{"compound": "strontium azide", "space_group": "Fddd, no. 70", "method": "DFT (PBEsol)", "energy of formation [eV per atom]": -0.3, "measured": "formation enthalpy 8.8 kJ/mol (298 K)"}
{"compound": "B20 chromium monosilicide", "method": "revPBE", "volume [Å³ per atom]": 12, "measured": "volume 12.33 Å³/atom (diffraction)"}
{"compound": "Rb2TeI6", "space_group": "Fm-3m", "method": "r2SCAN meta-GGA", "calculated band gap [eV]": 1.5, "measured": "Rb2TeI6 (P4/mnc): optical gap 1.43 eV (optical)"}
{"compound": "iseite (Mn2Mo3O8)", "method": "r2SCANh", "volume [Å³ per atom]": 11, "measured": "volume 11.48 Å³/atom (293 K, diffraction)"}
{"compound": "α-phosphorus sesquisulfide", "method": "r2SCAN+rVV10", "volume [Å³ per atom]": 24, "measured": "volume 24.29 Å³/atom (diffraction)"}
{"compound": "Br1 Fe1 O5 Te2", "space_group": "P2_1/c, no. 14", "method": "LAK", "volume [Å³ per atom]": 18, "measured": "volume 16.67 Å³/atom (291 K, diffraction)"}
{"compound": "Dy4 Ga1 S9 Sb1", "space_group": "Aea2, no. 41", "method": "PBE0", "remark": "4f levels left out", "calculated least direct gap [eV]": 3.87, "measured": "band gap 2.58 eV (orthorhombic)"}
{"compound": "B6 La1 Ni12", "space_group": "Cmc2_1, no. 36", "method": "B3LYP", "energy of formation [eV per atom]": -0.3}
{"compound": "Al3 H6 K1 O14 S2", "space_group": "R-3m, no. 166", "method": "SCAN", "lattice constant a [Å]": 6.970, "lattice constant c [Å]": 17.094, "measured": "a = 6.982, c = 17.32 Å (alunite)"}
{"compound": "Ge3 Sc5", "space_group": "P6_3/mcm, no. 193", "method": "revTPSS", "lattice constant a [Å]": 7.906, "lattice constant c [Å]": 5.838, "measured": "a = 7.94, c = 5.88 Å (hexagonal)"}
{"compound": "lithium gallium selenide", "space_group": "Pna2_1, no. 33", "system": "r²SCAN-relaxed geometry", "method": "r2SCAN's gap plus its shift to 300 K, by r2SCAN's harmonic phonons, and in part a learned potential's expansion of a structure that it relaxed and DFT didn't", "calculated band gap [eV]": 2.4, "measured": "band gap 3.34 eV (single crystal, 298 K)"}
{"compound": "Ag2 Sc1", "space_group": "I4/mmm, no. 139", "method": "DFT (PBE)", "lattice constant a [Å]": 3.569, "lattice constant c [Å]": 8.965, "measured": "a = 3.519, c = 8.992 Å (MoSi2 type)"}
{"compound": "TiCl4", "space_group": "P21/c", "method": "revPBE", "remark": "it relaxed far from the starting structure", "calculated least direct gap [eV]": 3.56}
{"compound": "clinopyroxene LiCrGe2O6", "space_group": "P2_1/c, no. 14", "method": "HSE06 hybrid DFT", "calculated band gap [eV]": 4.6}
{"compound": "orthorhombic GeS2", "space_group": "Fdd2", "method": "r2SCAN+rVV10", "energy of formation [eV per atom]": -0.4, "measured": "GeS2 (P21/c): formation enthalpy -125 kJ/mol (at 298 K, by fluorine bomb calorimetry)"}
{"compound": "LiF", "space_group": "Fm-3m", "method": "SCAN", "energy of formation [eV per atom]": -3.2, "measured": "formation enthalpy -147.45 kcal/mol (single crystal, 298.15 K)"}